Q: What does PBEsol give for Zr<sub>2</sub>CSn MAX phase (+1.5% biaxial strain in the (0001) plane)?
A: The average volume per atom is 17.9 Å3/atom.

Q: What does Stillinger-Weber (force field) give for hexagonal zinc sulfide?
A: The average volume per atom is 19.7 Å3/atom.
Measurements on it find a volume of 19.81 Å³/atom (diffraction).

Q: What does SevenNet-l3i5 (machine-learned potential) give for FeCo2 (R3m) (+3% biaxial strain in the (10-10) plane, other dimensions held)?
A: The strain-induced change in total energy is 29.86 meV atom⁻¹ and the average in-plane stress (tensile positive) is 12.26 GPa.

Task: estimate the PBE result for rock-salt PbSe (Fm-3m).
Answer: average volume per atom 30.1 Å3/atom
Experimentally, it has a volume of 28.45 Å³/atom (120 K, diffraction).

Task: estimate the optB88-vdW result for elpasolite Cs2LiYCl6 (Fm-3m) (+2% uniaxial strain along [110]).
Answer: strain-induced change in total energy 1.207 meV atom⁻¹ and uniaxial stress σ (positive in tension) 0.661 GPa

Q: What does PBEsol give for RuTaS<sub>4</sub> (P2<sub>1</sub>/c)?
A: The average volume per atom is 16.3 Å3/atom.

Q: What does PBE give for CaCdSn2 (Amm2)?
A: The mean density of states in a window of roughly ±0.2 eV centred on E<sub>F</sub> is 0.391 states/eV per atom and the mean Fermi velocity ⟨v<sub>F</sub>⟩ is 6.859 10⁵ m/s.

Q: What does PBE give for CrZrN<sub>2</sub> (P4/mmm)?
A: The single-crystal elastic constant C12 is 132.9 GPa, the single-crystal elastic constant C13 is 100.3 GPa, the single-crystal elastic constant C33 is 498.2 GPa, the single-crystal elastic constant C44 is 116.5 GPa, the maximum atom-resolved spin moment is 2.775 Bohr magnetons and the Drude plasma energy ħω_p averaged over directions is 5.908 eV.